First-principles data

## In2CoSn (F-43m)
RPA@PBEsol results
remark: doubtful: it includes the strain energy of another functional's geometry
ΔEf: 0.43 eV per atom

## VHfS2Se2 (P-3m1)
rev-vdW-DF2 results
ΔEf: -1.19 eV per atom

## CdO (Fm-3m), +1.6% biaxial strain in the (001) plane
PET-OMat-S (machine-learned potential) results
volume: 13.9 Å3/atom
measured: unstrained CdO (Fm-3m): volume = 12.95 Å³/atom (diffraction)

## YAuPd4 (F-43m)
PBEsol results
ΔEf: -0.59 eV per atom

## Zr2MoGe2Si4 (C222)
PBEsol results
electronic density of states near the Fermi level (within about 0.2 eV): 0.269 states/eV per atom

## Ni2TeSe6 (P-31m)
TM results
remark: doubtful: it relaxed to a cell whose proportions differ from the given one's by over 8%
volume: 21.0 Å3/atom

## CrCoPt6 (P4mm)
r2SCAN results
electronic density of states near the Fermi level (within about 0.4 eV): 0.971 states/eV per atom
maximum local spin moment: 3.193 μ_B

## Ca3Cu2O5 (Immm)
MS1 results
electronic density of states near the Fermi level (within about 0.2 eV): 0.226 states/eV per atom

## PbHfN2O8 (P-3)
HSE06 results
volume: 11.8 Å3/atom

## Ag2TiF6 (silver hexafluorotitanate) (P-31m)
PBEsol+U results
volume: 14.3 Å3/atom

## RhTeBr (P3m1)
PBEsol+DMFT results
largest persistent d-electron local moment in the paramagnet: 0.027 μ_B
largest instantaneous d-shell moment m_inst: 1.153 μ_B

## BaLa2Nb2O9 (I4/mmm), uniaxially strained by +1% along [100]
PBEsol results
remark: doubtful
hole effective mass (harmonic mean over directions): 1.800 m_e

## Ti6Co5Fe (Immm)
PBEsol results
volume: 12.7 Å3/atom

## CoTe (I4/m)
LDA (VWN) results
electronic density of states near the Fermi level (within about 0.2 eV): 0.884 states/eV per atom

## Ta3Mn5Co3Zn (P3m1)
HSE12s results
calculated electronic band gap: 0.00 eV

## Ta5Cr2 (R-3m), under biaxial strain of -1.5% in the (0001) plane
PET-OMAD-S (machine-learned potential) results
volume: 15.6 Å3/atom

## Ta3Ru3Ga2 (R3m)
PBEsol results
electronic density of states near the Fermi level (within about 0.2 eV): 0.657 states/eV per atom

## Y2ScNbO7 (Cmcm)
optPBE-vdW results
remark: doubtful: it includes the strain energy of another functional's geometry
ΔEf: -3.48 eV per atom

## CaSn2Bi2 (R-3m), under biaxial strain of -1% in the (10-10) plane
PBEsol results
electronic density of states near the Fermi level (within about 0.2 eV): 0.093 states/eV per atom
strain energy: 1.217 meV atom⁻¹
mean biaxial stress (tension positive): -0.631 GPa

## Cd3ZnSSe3 (P3m1)
PBEsol results
ΔEf: -0.56 eV per atom

## MnAs2O6 (P-31m), parallel spins
PBEsol results
volume: 10.5 Å3/atom

## Ca2ScTaO6 (P4/mmm)
PBEsol results
calculated electronic band gap: 1.93 eV

## Au4In3Sn3Sb2 (R3m), under biaxial strain of -0.5% in the (0001) plane
optB88-vdW results
calculated electronic band gap: 0.00 eV

## MnIr2Si (Fm-3m)
TPSS results
ΔEf: -0.42 eV per atom

## Ti5Te4 (I4/m), -1% uniaxial strain along [110]
r2SCAN results
strain energy: 0.702 meV atom⁻¹
uniaxial stress (tension positive): -1.031 GPa

## Sc2NaAgTe4 (Ima2)
WC results
remark: doubtful: it includes the strain energy of another functional's geometry
ΔEf: -0.92 eV per atom

## Sr2CuFeO3Se (P4/nmm)
PET-OMat-S (machine-learned potential) results
volume: 16.0 Å3/atom

## Au2GaAsSe4 (I-4)
r2SCAN results
ΔEf: -0.09 eV per atom

## Lu6In2O (Fm-3m), under biaxial strain of +2% in the (001) plane
PET-MAD-S 1.6 (machine-learned potential) results
strain energy: 2.883 meV atom⁻¹
mean biaxial stress (tension positive): 1.087 GPa

## Sr2TiBiS6 (R-3)
r2SCAN results
electronic density of states near the Fermi level (within about 0.2 eV): 0.532 states/eV per atom

## ZrMnO4 (P2_1/c)
r2SCAN results
remark: doubtful
average electron effective mass: 0.66 m_e

## Sc3InO (Pm-3m)
HSE06 results
electronic density of states near the Fermi level (within about 0.2 eV): 0.497 states/eV per atom